HSE06 predicts that Dy3GaO6 (Cmc21) has an electronic permittivity of 3.70, a refractive index of 1.92, a birefringence of 0.035, a reflectance below the gap of 0.100 and an electronic polarisability of 14.9 Å³ per formula unit. HSE06 predicts that In3GaF6 (Fmmm) has an electronic permittivity of 4.36, a refractive index of 2.09, a birefringence of 0.478, a reflectance below the gap of 0.124 and an electronic polarisability of 22.4 Å³ per formula unit. HSE06 predicts that Sr2Se3 (C2/c) has an electronic permittivity of 6.65, a refractive index of 2.58, a birefringence of 0.957, a reflectance below the gap of 0.195 and an electronic polarisability of 22.0 Å³ per formula unit. Experiment gives CuAlO2 (R-3m) an electronic permittivity of 3.6 (single crystal, along c, refractive index from interference fringes). HSE06 gives 2H-CuAlO2 (P63/mmc) an electronic permittivity of 4.58, a refractive index of 2.14, a birefringence of 0.263, a reflectance below the gap of 0.132 and an electronic polarisability of 5.14 Å³ per formula unit.